First-principles data

* Ca3AsN (Pm-3m): PBEsol heat of formation -1.16 eV per atom
* rhombohedral Mn<sub>2</sub>Na<sub>3</sub>K<sub>2</sub>I<sub>9</sub> (R3, No. 146): r2SCAN volume per atom 45.5 Å^3/atom
* orthorhombic BeCO<sub>3</sub> (beryllium carbonate) (Ama2, No. 40): r2SCAN0 calculated energy gap 9.17 eV
* rhombohedral Al<sub>3</sub>La<sub>2</sub>I<sub>12</sub>Br<sub>3</sub> (R32, No. 155): HSE06 calculated energy gap 4.27 eV
* manganese tungstate (#63), double counting: following, kelvin: 600: PBEsol+DMFT at 600 K DMFT magnetic-ion character of the band-edge states (lesser of the two edge values, 0 if there is no gap or a broad band defines it) 2 %, DMFT average long-lived local moment per Mn atom 4.8 μ_B
* Ba2MgF6 (I4/mmm): HSE06 calculated lowest direct bandgap 9.03 eV
* trigonal Mg<sub>6</sub>Sr<sub>4</sub>Li<sub>2</sub>N<sub>7</sub> (P3m1, No. 156): r2SCAN+rVV10 magnetic moment 0.00 μB per atom
* triclinic RuCrF<sub>8</sub> (P-1, No. 2): r2SCAN+U crystal density 4.06 g/cm3, signed distance to the hull of all other phases (positive above) 124 meV/atom
* Mg5B6O14 (C2/c): PBE0 heat of formation -2.69 eV per atom
* hexagonal CuNi<sub>4</sub>Lu (P-6m2, No. 187): PBE crystal density 9.66 g/cm3, signed distance to the hull of all other phases (positive above) 9 meV/atom, E<sub>coh</sub> per atom 4.75 eV per atom, DOS(E<sub>F</sub>) 1.16 per eV per atom
* cubic InRbCs<sub>2</sub>Br<sub>6</sub> (Fm-3m, No. 225): DD-RSH-CAM with spin-orbit coupling offset of the lowest direct gap above the band gap calculated with DD-RSH-CAM 0.00 eV
* monoclinic FeNiLi<sub>2</sub>O<sub>4</sub> (P2/m, No. 10): r2SCAN (remark: the magnetic order is undecided) magnetic moment 0.75 μB per atom
* monoclinic MnBO<sub>3</sub> (C2/c, No. 15): HSE06 heat of formation -2.19 eV per atom
* hexagonal Pb<sub>15</sub>Nb<sub>2</sub>Se<sub>3</sub> (P-6m2, No. 187): r2SCAN volume per atom 28.5 Å^3/atom
* monoclinic BaI<sub>8</sub> (P2/m, No. 10): PBE calculated lowest direct bandgap 1.67 eV
* rhombohedral MgSn<sub>2</sub>B<sub>2</sub>O<sub>6</sub> (R-3, No. 148): HSE06 calculated lowest direct bandgap 3.97 eV
* NbNBr (R-3m): r2SCAN+rVV10 crystal density 5.93 g/cm3, signed distance to the hull of all other phases (positive above) 24 meV/atom, E<sub>coh</sub> per atom 5.53 eV per atom, DOS(E<sub>F</sub>) 0.28 per eV per atom
* tetragonal HgNa<sub>2</sub>S<sub>2</sub> (I4/mmm, No. 139): r2SCAN calculated energy gap 2.78 eV
* monoclinic TiTl<sub>2</sub>Br<sub>6</sub> (P2<sub>1</sub>/c, No. 14): r2SCAN+rVV10 volume per atom 29.9 Å^3/atom
* La4CuCoO8 (C2/m): r2SCAN+U (remark: the magnetic order is undecided) maximum magnetic moment on an individual atom 2.41 μ_B, spontaneous magnetization 0.00 T, lowest energy among non-FM spin configurations, referenced to FM 0.0 meV per magnetic atom
* cubic InCuRb<sub>2</sub>Br<sub>6</sub> (Fm-3m, No. 225): HSEsol volume per atom 29.8 Å^3/atom
* tetragonal Bi<sub>3</sub>Gd<sub>3</sub>O<sub>8</sub>Cl<sub>2</sub> (P4mm, No. 99): PBE magnetic moment 0.44 μB per atom
* hexagonal Co<sub>9</sub>U<sub>4</sub>Ce<sub>2</sub>B<sub>4</sub> (P6/mmm, No. 191): r2SCAN crystal density 12.26 g/cm3, E<sub>coh</sub> per atom 5.32 eV per atom, DOS(E<sub>F</sub>) 0.496 per eV per atom
* rhombohedral PtNi<sub>3</sub>Rb<sub>3</sub>O<sub>8</sub> (R-3c, No. 167): r2SCAN+U volume per atom 13.5 Å^3/atom
* gadolinium titanate pyrochlore: HSE06 calculated energy gap 4.47 eV; vs lab value: band gap 3.5 eV (cubic pyrochlore)
* orthorhombic TiIn<sub>2</sub>MgO<sub>6</sub> (Pmmn, No. 59): r2SCAN+U crystal density 5.55 g/cm3, signed distance to the hull of all other phases (positive above) 32 meV/atom
* hexagonal AcI<sub>3</sub> (actinium iodide) (P6<sub>3</sub>/m, No. 176): HSE06 calculated energy gap 3.75 eV
* rhombohedral KPtF<sub>6</sub> (potassium hexafluoroplatinate(V)) (R-3, No. 148): r2SCAN volume per atom 14.4 Å^3/atom
* orthorhombic CoCl<sub>2</sub> (cobalt chloride) (Cmce, No. 64): PBE volume per atom 24.4 Å^3/atom; vs lab value: CoCl2 (R-3m): volume 21.09 Å³/atom (diffraction)
* triclinic MoMnCl<sub>6</sub> (P1, No. 1), u: 4.0, double counting: following, kelvin: 600: PBEsol+DMFT at 600 K with U = 4 eV DMFT magnetic-ion character of the band-edge states (lesser of the two edge values, 0 if there is no gap or a broad band defines it) 0.0 %
* triclinic RuCoSr<sub>2</sub>O<sub>6</sub> (P-1, No. 2): r2SCAN crystal density 6.00 g/cm3, signed distance to the hull of all other phases (positive above) 6 meV/atom, E<sub>coh</sub> per atom 5.25 eV per atom
* tetragonal Be<sub>7</sub>Cu<sub>2</sub>Te<sub>8</sub> (P-4m2, No. 115): r2SCAN crystal density 5.38 g/cm3, signed distance to the hull of all other phases (positive above) 57 meV/atom, E<sub>coh</sub> per atom 3.43 eV per atom